Calculated properties

We ran r²SCAN+rVV10 on Ba4La2SiTe5 [P-3m1] and found that its calculated band gap is 0.50 eV.

When KNi2SnAs [P3m1] is calculated with r2SCAN, the formation energy is -0.18 eV/atom.

When AsLi2Na [Fm-3m] is calculated with r²SCANh, the calculated band gap is 2.08 eV.

We ran r2SCAN on ClF4Li2Mn [C2/m] and found that its calculated least direct gap is 1.75 eV.

When rocksalt NZr [Fm-3m] is calculated with r²SCAN, from the Fermi surface, the mean plasma frequency is 8.93 eV. Measurements on NZr (Fm-3m) find a plasma energy of 8.08 eV (film, Drude-Lorentz fit to a published dielectric function).

We ran r2SCAN on Bi2Ni2Sb [P63/mmc] and found that its shear modulus is 24 GPa and its Young's modulus is 63 GPa.

When Ag2Li2NiO8Sb2 [P2/m] is calculated with a learned potential, on a structure that the potential relaxed and DFT didn't, the volume by a learned potential, on a structure that it relaxed and DFT didn't is 13.63 Å³ per atom, the formation energy by a learned potential, on a structure that it relaxed and DFT didn't is -1.439 eV per atom and the energy above rivals by a learned potential, on a structure that it relaxed and DFT didn't is 65 meV per atom.

We ran r²SCAN+rVV10 on Tl3TaS4 [P-43m] and found that its volume is 55.6 Å³/atom. In the lab, Tl3TaS4 (I-43m) shows a volume of 28.20 Å³/atom (diffraction).

We ran r2SCAN on C2KN2Rh [Cmcm] and found that its calculated band gap is 0.29 eV.

We ran HSE06 on CuF6Na4 [P-1] and found that its calculated least direct gap is 4.98 eV and its density is 3.01 g/cm³.

When cubic NiP2 is calculated with r2SCAN, the mismatch between the filled Ni d states and copper's is 0.31 eV.

We ran r2SCAN on Co3Ni [P4/mmm] and found that its density is 9.01 g/cm³, its energy above competing phases is 67 meV/atom, its cohesive energy is 4.66 eV/atom and its states at Fermi level is 0.90 per eV per atom.

When Mn2Sb3V [P6322] is calculated with r2SCAN, the formation energy is -0.24 eV/atom.

We ran r2SCAN on F2O11Te4 [C2221] and found that its bulk modulus is 135 GPa.

We ran r²SCAN+U on BaCrTeO6 [Cc] and found that its formation energy is -2.08 eV/atom.

We ran HSE06 on I8PtTe [P2] and found that its calculated band gap is 1.37 eV.

When B2MnO6Si [R-3] is calculated with PBE0, the band gap by PBE0 is 7.08 eV.

We ran r2SCAN on LaYIr2Sn [P42/mnm] (no spin) and found that its density is 10.74 g/cm³, its cohesive energy is 5.85 eV/atom and its states at Fermi level is 0.59 per eV per atom.

When I4MnTi [R-3m] is calculated with r²SCAN+U+rVV10, the density is 4.93 g/cm³ and the energy above competing phases is 1 meV/atom.

We ran PBE on Li5Sc2Cu5Al3 [P3m1] and found that its volume is 15.4 Å³/atom.

When F5FeNi2O [P-421m] (element: Fe) is calculated with r²SCAN+U+V (U and V by linear response), the largest moment of an atom by r2SCAN+U+V is 3.95 μB.

We ran r²SCAN+U on V2O3F [Imma] and found that its magnetic moment is 0.50 μB/atom.

We ran r2SCAN on MnRh6B3 [P63mc] and found that its volume is 11.7 Å³/atom.

We ran r²SCAN+rVV10 on BF6H2K [C2/c] and found that its volume is 12.5 Å³/atom.

When Os2WAl [Fm-3m] is calculated with r2SCAN, the density is 17.09 g/cm³, the cohesive energy is 7.13 eV/atom and the states at Fermi level is 0.68 per eV per atom.

When Li3Fe2V3O8 [P-1] is calculated with r²SCAN+U, the largest atomic moment is 3.39 μB, the magnetisation is 0.16 T and the lead of parallel spins over the best other order is -59 meV per magnetic atom.

When SbSe6Y3 [P21/m] is calculated with HSE06, the calculated band gap is 1.92 eV.

When Cs3ISe [Pnma] is calculated with r²SCAN+rVV10, the volume is 55.6 Å³/atom.

When Gd2Ir3Si5 [Ibam] is calculated with r2SCAN, the density is 10.28 g/cm³, the energy above competing phases is -35 meV/atom, the cohesive energy is 6.30 eV/atom and the states at Fermi level is 0.33 per eV per atom.

We ran r²SCAN+U on F6Na2U [P321] and found that its magnetic moment is 0.00 μB/atom.

We ran PBEsol on PtRh2 [C2/m] and found that its formation energy is -0.01 eV/atom.

When Cs2Co2O5 [Cmc21] is calculated with r²SCAN+U, the density is 4.10 g/cm³ and the energy above competing phases is 103 meV/atom.